Computed values

Sr8Al7 (P213, No. 198), C at an interstitial site by r2SCAN => binding energy of one added C atom -0.24 eV, volume that one added C atom takes up -1.0 Å³, change of the cell's net moment with one C atom added -1.85 μB
Zr4AlC3 (P63/mmc, No. 194), dilute limit of F doping by PBEsol => heat of solution of F on C's site -3.63 eV, heat of solution of F on C's site at saturation 0.96 eV, change of volume by one atom of F on C's site -0.9 Å³
lithiowodginite (LiTa3O8) by HSE06 => volume 11.5 Å³ per atom [experimental value: volume = 11.41 Å³/atom (diffraction)]
Hf4AuC2N (R-3m, No. 166) by r2SCAN => density 13.90 g/cm³, energy above competing phases 36 meV/atom, cohesive energy 7.34 eV/atom, states at Fermi level 0.38 per eV per atom